Calculated properties

Hf$_3$V$_2$Se$_{10}$ (P$\bar{3}$m1), -1.5% biaxial strain in the (0001) plane by PBE+D3(BJ) (remark: doubtful) → total magnetic moment per atom 0.14 Bohr magnetons per atom
Fe$_2$CoPd (P2/m) by DFT-r2SCAN → total magnetic moment per atom 2.03 Bohr magnetons per atom
BaCu$_3$Ru$_4$O$_{12}$ (Im$\bar{3}$) by LAK → total magnetic moment per atom 0.40 Bohr magnetons per atom
Pb$_3$SnRu$_2$O$_9$ (P4/mmm) by AM05 → total magnetic moment per atom 0.22 Bohr magnetons per atom
FeCo$_7$ (Pmm2) by DFT (LDA) → total magnetic moment per atom 1.66 Bohr magnetons per atom
MnPtNi$_6$ (P4/mmm) by DFT-PBE → total magnetic moment per atom 0.92 Bohr magnetons per atom
EuPbSeTe (R3m), +1.5% biaxial strain in the (0001) plane, other dimensions held by DFT-PBEsol → total magnetic moment per atom 1.75 Bohr magnetons per atom
Ni$_3$Nb$_2$O$_8$ (C2/c) by DFT-r2SCAN → total magnetic moment per atom 0.00 Bohr magnetons per atom
CaCo$_4$O$_8$ (R$\bar{3}$m) by optB86b-vdW → total magnetic moment per atom 0.16 Bohr magnetons per atom
Fe$_4$SnGe$_7$ (Amm2), +2% biaxial strain in the (100) plane by DFT-PBE → total magnetic moment per atom 0.42 Bohr magnetons per atom
Y2Mn2O7 (Fd-3m) by HSE03 → total magnetic moment per atom 0.55 Bohr magnetons per atom; vs experiment: saturation moment per atom = 0.4818 μB (powder, 5 K, magnetization versus field)
CeRuPO (P4/nmm) by DFT-PBEsol → total magnetic moment per atom 0.12 Bohr magnetons per atom; vs experiment: saturation moment per atom = 0.1075 μB (tetragonal ZrCuSiAs type, single crystal, along c, 2 K, SQUID magnetization)
Mn$_2$Ir$_4$HgGe (R$\bar{3}$m), -3% biaxial strain in the (0001) plane by DFT (LDA) → total magnetic moment per atom 1.00 Bohr magnetons per atom
L12 Ni$_3$Al, +2.4% uniaxial strain along [001] by DFT-PBE → total magnetic moment per atom 0.18 Bohr magnetons per atom; vs experiment: unstrained Ni3Al (L12, Pm-3m): saturation moment per atom = 0.0575 μB
Ca$_3$Co$_4$Cd$_8$ (I4/mmm) by DFT-PBE → total magnetic moment per atom 0.00 Bohr magnetons per atom
V$_2$Pt$_3$SSe$_9$ (P3m1) by PBE+D3(BJ) → total magnetic moment per atom 0.17 Bohr magnetons per atom